Simulation summary

When Cu2GaAlO4 (P2/m) is calculated with SevenNet-l3i5+D3(BJ) (machine-learned potential) (remark: without LO-TO splitting), the maximum zone-center phonon frequency (no LO-TO splitting) is 744 cm-1.

When TaWSe4 (Pmmn) (+2% uniaxial strain along [001]) is calculated with PBE+D3(BJ), the elastic strain energy is 3.837 meV/atom and the axial stress under uniaxial loading (tensile positive) is 3.051 GPa.

When ZnTiPt2 (#225) is calculated with PBEsol, the mean atomic volume is 14.7 Å^3/atom.

We ran PBEsol on Bi2ZrWO8 (#5) (+2.4% biaxial strain parallel to (010), zero out-of-plane strain) (remark: doubtful) and found that its CBM effective mass is 0.83 m0.

We ran LDA on Ga5P2As3 (#160) (under biaxial strain of -4.5% in the (0001) plane) and found that its calculated bandgap energy is 0.56 eV. Experimentally, unstrained GaAs0.6P0.4 (alloy, F-43m) has a band gap of 1.91 eV (300 K).

We ran PBE on PtCuAl (#216) and found that its a is 5.868 angstrom, its crystal density is 9.387 g cm⁻³ and its average nearest-neighbor distance is 2.541 angstrom.

When Li2NaPb (Fm-3m) is calculated with PBE, the crystal density is 4.658 g cm⁻³, the average nearest-neighbor distance is 3.046 angstrom, the a is 7.034 angstrom and the ⟨dNN⟩ (Na site, 8-fold coordination) is 3.046 angstrom.

We ran PBEsol on Ca5CdO6 (#8) (+0.75% axial strain in the [100] direction) and found that its mean atomic volume is 15.9 Å^3/atom.

We ran PET-OMAD-S (machine-learned potential) on Sn2PbSe3 (#164) and found that its formation enthalpy is -0.47 eV per atom.

When HfZrTi2S8 (#6) (under biaxial strain of -2.4% in the (001) plane) is calculated with GFN1-xTB (tight binding) (remark: doubtful: it relaxed to a cell whose proportions differ from the given one's by over 8%), the mean atomic volume is 18.1 Å^3/atom.

We ran r2SCAN+rVV10 on PbHgI4 (#166) and found that its CBM effective mass is 0.50 m0.

We ran PBE on Pt4SiGe3 (#6) (under biaxial strain of -1.2% in the (001) plane) and found that its a is 5.470 angstrom, its cell length b is 3.730 angstrom, its unit-cell edge length c is 7.250 angstrom, its crystal density is 11.65 g cm⁻³, its average nearest-neighbor distance is 2.450 angstrom and its minimum first-shell coordination distance d_min of Si is 2.376 angstrom.

We ran PBEsol on Ti7IrSi8 (#6) (under biaxial strain of -0.5% in the (001) plane) and found that its calculated bandgap energy is 0.00 eV.

We ran LDA on cubic vanadium monoxide and found that its mean atomic volume is 8.5 Å^3/atom. As measured, it has a volume of 8.74 Å³/atom (diffraction).

We ran MEAM (force field) on TiCo (#221) (under biaxial strain of -1.5% in the (001) plane) and found that its elastic strain energy is 5.534 meV/atom and its average of the two in-plane principal stresses (tension taken as positive) is -4.644 GPa.

When yttrium orthoaluminate (YAlO3) (#140) is calculated with PBE, the calculated bandgap energy is 3.71 eV.